HSE06 run on Zr3Co6Al2In [Immm] (remark: doubtful) finished: volume = 15.6 Å³ per atom
rev-vdW-DF2 run on Ag2HgSiSTe3 [Cm] finished: Debye temperature from elastic wave velocities = 140.8 K
MACE-MPA-0 (machine-learned potential) run on SrSnP [P4/nmm] finished: volume = 28.9 Å³ per atom
PET-OMAD-S (machine-learned potential) run on Pt (platinum), (111) plane strained biaxially by +2.25% finished: volume = 15.2 Å³ per atom; vs expt.: unstrained Pt (Fm-3m): volume 15.09 Å³/atom (diffraction)
HSE06+D3(BJ) run on FeCoS2 [P-4m2] finished: computed energy gap = 0.00 eV
LDA run on MgGa2GeN4 [I-42m] finished: volume = 11.3 Å³ per atom
HSE06 run on La2O3 (lanthanum oxide) [Pbcn] finished: computed min. direct gap = 5.423 eV; vs expt.: La2O3 (C-form, Ia-3): optical gap 5.6 eV (film, onset of strong absorption, UV absorption edge)
PBEsol run on R-niobium pentoxide, -2% [010] uniaxial strain finished: volume = 13.8 Å³ per atom; vs expt.: unstrained Nb2O5 (C2/m): volume 14.64 Å³/atom (diffraction)
vdW-DF run on Cs2SnHgBr6 [R-3], (0001) plane strained biaxially by +2.4% finished: volume = 39.0 Å³ per atom
r2SCAN-L run on MgAgSe2O6 [C2/m], -1.2% [100] uniaxial strain finished: volume = 14.6 Å³ per atom
GAM run on Au3ZnAl2 [P4/mmm] finished: E_f = -0.11 eV/atom
mBEEF run on InB3P2Sb2 [P-4m2] finished: computed energy gap = 0.31 eV
CAM-B3LYP run on Ba2AgAuO4 [C2/m] finished: lowest zone-center optical phonon frequency (negative if imaginary) = 49.57 1/cm
PBEsol run on InGa2Al2P5 [I-4m2] finished: lowest zone-center optical phonon frequency (negative if imaginary) = 65.22 1/cm
PBEsol run on La2NiGa [P4/mmm] finished: product of resistivity and electron mean free path in the ab plane = 14.27 10⁻¹⁶ Ω m², Poisson's ratio (Voigt–Reuss–Hill average) = 0.370, longitudinal acoustic velocity (polycrystalline average) = 3.479 km/s, polycrystalline transverse sound velocity = 1.578 km/s, Debye temperature from elastic wave velocities = 185.6 K
HSE06 run on LiTlGeF6 [P312] finished: computed energy gap = 6.36 eV